Calculated properties

With AM05, we obtain for a neutral Ba interstitial in Ba2Au4AlGe3 (P-4m2) (30-atom cell) a density of states within about 0.4 eV of the Fermi level of 0.428 states/eV per atom.

Calculations on a (100)-oriented Y2Pt2Sn surface (P4/mbm) (3.8 Å thick film) with N12 (remark: doubtful) yield a density of states within about 0.2 eV of the Fermi level of 0.599 states/eV per atom.

Calculations on a neutral vacancy on the P sublattice (site 2 of 4) in In2Ga3P4As (Imm2) (supercell of 30 atoms) with HSE06 yield a theoretical widest gap near the Fermi level of 0.567 eV and a theoretical gap between filled and empty levels of 0.000 eV.

With r2SCAN, we obtain for the (110) surface of Zr5RhZn4 (P4/mmm) (4.7 Å film) a density of states within about 0.2 eV of the Fermi level of 1.044 states/eV per atom.

With PBEsol, we obtain for IrSnSe (P21/c) a volume of 20 Å³ per atom.

Calculations on D019 WCo3 (P63/mmc) with r2SCAN yield a reflectance at 589 nm of 64.20 %, a refractive index at 589 nm of 5.913, an extinction coefficient at 589 nm of 4.276, a refractive index at 193 nm of 0.948 and an extinction coefficient at 193 nm of 2.490.

With PBEsol, we obtain for Ca3Zn5Ru2O12 (R32) (remark: doubtful) a density of states within about 0.4 eV of the Fermi level of 0.325 states/eV per atom.

Calculations on the (10-10) surface of Sn2GeSi (P-3m1) (7.3 Å film, hydrogen-capped) with LDA yield a work function of 4.2 eV.

With PBEsol, we obtain for a (110)-oriented Zn3S2Se surface (Cmc21) (11.3 Å thick film) a surface energy of 0.4 J/m².

With HSE06, we obtain for a neutral vacancy on the O sublattice (site 2 of 3) in barium sulfate (BaSO4) (Pnma) (supercell size: 48 atoms, reference: pure elements) (remark: doubtful: it includes the strain energy of another functional's geometry) a formation energy of 2.9 eV.

With r2SCAN, we obtain for a (0001)-oriented TaNi3 surface (R-3m) (12.8 Å thick film) a mean distance to the nearest neighbour of 2.510 Å, a distance between the film's outermost nuclei of 10.61 Å and a shortest distance between two atoms of 2.485 Å.

Calculations on a Br atom occupying an I lattice site (3-fold site) in europium(II) iodide (EuI2) (Pbca) (site fraction 1/16) with MACE-MPA-0+D3(BJ) (machine-learned potential) yield a substitution energy of -0.5 eV.

Calculations on a (110)-oriented β-lead dioxide surface (7.1 Å thick film) with PBEsol yield an ionization energy of 7.6 eV.

Calculations on a neutral Nb-on-Mo antisite (next to 6 Se) in a sheet of NbMo4SSe9 (supercell of 30 atoms) with r2SCAN yield a height between the outermost atoms of 3.411 Å, a mean outward shift of the defect site's first shell of neighbours of 0.045 Å and a largest shift of a host atom of 0.083 Å.

Calculations on a S atom occupying an O lattice site (site 1 of 3) in triclinic double perovskite strontium magnesium molybdate (site fraction 1/24) with DD-RSH-CAM yield a theoretical widest gap near the Fermi level of 3.791 eV and a theoretical gap between filled and empty levels of 3.791 eV. When undoped Sr2MgMoO6 (P-1) is measured, the optical gap is 2.7 eV (at room temperature, from the onset of optical absorption).

Calculations on a neutral As-on-Al antisite (site 1 of 3) in Ga3Al3P4As2 (P3m1) (supercell of 48 atoms) with HISS yield a theoretical widest gap near the Fermi level of 0.501 eV and a theoretical gap between filled and empty levels of 0.501 eV.

With r2SCAN+SOC, we obtain for a (001)-oriented TaIr surface (Pmma) (14.4 Å thick film) (remark: doubtful: it includes the strain energy of another functional's geometry) a surface energy of 2.6 J/m².

With HSE06, we obtain for a neutral vacancy on the Y sublattice (14-fold site) in Mg3Y4Ir (P4/mmm) (supercell size: 32 atoms, reference: pure elements) (remark: doubtful: it includes the strain energy of another functional's geometry) a formation energy of 1.7 eV.

Calculations on Ir5Al6 (Immm) with r2SCAN yield a lattice constant a of 4.232 Å, a lattice constant b of 5.846 Å, a lattice constant c of 12.69 Å, a density of 11.88 g/cm³, a mean distance to the nearest neighbour of 2.554 Å and a shortest distance between two atoms of 2.542 Å.

Calculations on a (10-10)-oriented RbBS2 surface (R-3c) (7.6 Å thick film) with HISS+SOC yield a theoretical smallest direct gap of 4.233 eV.

With r2SCAN-L, we obtain for the (001) surface of Ni3Sn (Pmmn) (13.5 Å film) (remark: doubtful: it includes the strain energy of another functional's geometry) a surface energy of 1.3 J/m².

With PBEsol, we obtain for Zr4Bi3 (I-43d) a density of states within about 0.4 eV of the Fermi level of 0.779 states/eV per atom.

Calculations on a Br atom occupying an O lattice site in Ba2ScIrO6 (Fm-3m) (site fraction 1/18) with HSE06 yield a net spin moment of the cell of 5 μB and a largest spin moment on one atom of 1.173 μB.

With PBEsol+D3(BJ), we obtain for Al5GaS6 (Cm) (remark: doubtful: it includes the strain energy of another functional's geometry) an energy of mixing from GaS and AlS in the C2/m structure of 3.542 meV/atom.

Calculations on In2AlGaSe6 (P1) with PBEsol yield a hole mass (harmonic mean over directions) of 0.296 m_e, a shear modulus (Hill average) of 16.19 GPa, a Young's modulus (Hill average) of 40.93 GPa, a highest zone-centre vibration of the computed cell of 382.6 cm⁻¹, an energy of mixing from InGaSe3 and InAlSe3 in the Cc structure of 0.414 meV/atom and a Poisson's ratio (Hill average) of 0.264.

With PBEsol, we obtain for a Sb atom occupying a Zn lattice site in ZnIn3AsTe4 (P1) (site fraction 1/4) a substitution energy of 2.1 eV.

With LDA, we obtain for Bi substituting for Hg in Cu2HgSiS4 (Pmn21) (1 in 4) (remark: doubtful: a missing or small moment may come from starting with too little spin, or none) a theoretical widest gap near the Fermi level of 0.586 eV and a theoretical gap between filled and empty levels of 0.000 eV.

With HSE06, we obtain for a Br atom occupying a N lattice site in marcasite-type ruthenium dinitride (site fraction 1/16) a substitution energy of 2.5 eV.

Calculations on a neutral Ni interstitial in NaNiO6I (P312) (27-atom cell) with PBEsol+DMFT yield a largest lasting moment of a d shell in the paramagnet of 1.038 μB and a largest instantaneous moment of a d shell of 1.388 μB.

Calculations on WCu5PtNi (I4mm) with PBEsol yield a density of states within about 0.4 eV of the Fermi level of 0.822 states/eV per atom and an energy of mixing from WPt6Ni and WCu6Ni in the P4/mmm structure of -9.026 meV/atom.

With HISS, we obtain for CrAlSe3 (P21/m) a theoretical band gap of 1.9 eV.

With r2SCAN, we obtain for a (10-10)-oriented Hf2Zr7 surface (P-62m) (14.9 Å thick film) a surface energy of 1.8 J/m².